{"compound": "Ba₂Cu₄Sn₃Bi", "space_group": "P4̄m2", "system": "biaxial ε_∥ = -1%, (100) plane", "method": "PET-MAD-S 1.6 (machine-learned potential)", "volume [Å3/atom]": 23.9}
{"compound": "Ca₂LaPt₂PdCd₃", "space_group": "Amm2", "method": "r2SCAN", "volume [Å3/atom]": 22.7}
{"compound": "Ru5Ni3", "space_group": "Im-3m", "method": "AM05", "volume [Å3/atom]": 12.3}
{"compound": "Ba₃Al₂Se₆", "space_group": "I4/mmm", "method": "PBEsol", "volume [Å3/atom]": 28.3}
{"compound": "Cd2HgMgTe4", "space_group": "Cm", "method": "PET-OMat-S (machine-learned potential)", "volume [Å3/atom]": 36.0}
{"compound": "LaCo₁₂B₆", "space_group": "R3̄m", "method": "PBEsol", "volume [Å3/atom]": 9.7}
{"compound": "Pd₄NiAuIn₆", "space_group": "I4/mmm", "method": "r²SCAN+rVV10", "volume [Å3/atom]": 17.2}
{"compound": "digallium pentatelluride (Ga₂Te₅)", "space_group": "Cmc2₁", "system": "+1.6% uniaxial deformation along [100]", "method": "PET-MAD-S 1.6+D3(BJ) (machine-learned potential)", "volume [Å3/atom]": 32.3}
{"compound": "ordered Mg₀.₄Cd₀.₆Se₀.₆Te₀.₄", "space_group": "R3m", "system": "biaxial ε_∥ = -4.5%, (101̄0) plane", "method": "PET-MAD-S 1.6+D3(BJ) (machine-learned potential)", "volume [Å3/atom]": 28.5}
{"compound": "Ta8Hg", "space_group": "I4/mmm", "method": "PET-OMAD-S (machine-learned potential)", "volume [Å3/atom]": 17.9}
{"compound": "ordered Hg₀.₇₅Zn₀.₂₅Se", "space_group": "Amm2", "system": "biaxial ε_∥ = +1%, (100) plane", "method": "r2SCAN", "volume [Å3/atom]": 28.1}
{"compound": "BaSrNi2Zn2Ge4", "space_group": "C222", "system": "at 8 GPa", "method": "PET-OMAD-S (machine-learned potential)", "volume [Å3/atom]": 17.3}
{"compound": "Y₂PdAu₃Ga₄", "space_group": "P4̄m2", "method": "r²SCAN+rVV10", "volume [Å3/atom]": 19.0}
{"compound": "C₆H₅ClN₂O₂", "space_group": "Pc", "method": "rVV10", "volume [Å3/atom]": 10.6, "observed": "volume 11.31 Å³/atom (293 K, diffraction)"}
{"compound": "HfCoGe", "space_group": "Pnma", "method": "r2SCAN", "volume [Å3/atom]": 14.9}
{"compound": "Pd₃Ge₄", "space_group": "C2/m", "method": "MACE-MPA-0 (machine-learned potential)", "volume [Å3/atom]": 17.6}
{"compound": "SrCoCuZn", "space_group": "R3m", "method": "HSE12s", "volume [Å3/atom]": 22.6}
{"compound": "Ga6O", "space_group": "R-3m", "method": "HSE06", "volume [Å3/atom]": 20.8}
{"compound": "L12 TiAl3", "space_group": "Pm-3m", "system": "-3% uniaxial strain along [110]", "method": "EAM (force field)", "volume [Å3/atom]": 16.4}
{"compound": "WC-type ZrSe", "space_group": "P6̄m2", "method": "PBEsol", "volume [Å3/atom]": 19.5}
{"compound": "Pd4In2SnSb", "space_group": "Pm", "method": "r2SCAN", "volume [Å3/atom]": 19.4}
{"compound": "VRh", "space_group": "Cmmm", "system": "biaxial ε_∥ = -1%, (001) plane", "method": "PET-OMat-S (machine-learned potential)", "volume [Å3/atom]": 13.5, "observed": "unstrained VRh (P4/mmm): volume 13.58 Å³/atom (diffraction)"}
{"compound": "PtNiSi", "space_group": "P4/nmm", "method": "r2SCAN", "volume [Å3/atom]": 12.6}
{"compound": "CuGaSe2", "space_group": "Ibam", "method": "PET-OMat-S+D3(BJ) (machine-learned potential)", "volume [Å3/atom]": 20.5, "observed": "CuGaSe2 (I-42d): volume 21.76 Å³/atom (293 K, diffraction)"}
{"compound": "ordered Hf₀.₅Ti₁.₅CN", "space_group": "Pmmm", "system": "biaxial ε_∥ = -1%, (001) plane", "method": "GFN1-xTB (tight binding)", "volume [Å3/atom]": 9.9}
{"compound": "ordered Cs₀.₅Rb₀.₅CaP", "space_group": "P4mm", "method": "PET-OMat-S (machine-learned potential)", "volume [Å3/atom]": 34.5}
{"compound": "Ag2AuSn4", "space_group": "R-3m", "system": "at 2.5 GPa", "method": "PBEsol", "volume [Å3/atom]": 22.7}
{"compound": "Ag₂NiGeSe₄", "space_group": "Pmn2₁", "method": "HISS", "remark": "doubtful: it relaxed to a cell whose proportions differ from the given one's by over 8%", "volume [Å3/atom]": 23.8}
{"compound": "MnNi₆Ga", "space_group": "P6̄m2", "method": "LDA", "volume [Å3/atom]": 10.5}
{"compound": "ordered RbO₂I₀.₂₅Cl₀.₇₅", "space_group": "Imm2", "system": "+2% uniaxial deformation along [010]", "method": "PBEsol", "volume [Å3/atom]": 20.5}
{"compound": "Zr₂CoRuSi₂", "space_group": "C2/m", "method": "PET-OMat-S (machine-learned potential)", "volume [Å3/atom]": 15.6}
{"compound": "Al₇AsSb₆", "space_group": "I4̄m2", "method": "HSE06", "volume [Å3/atom]": 28.4}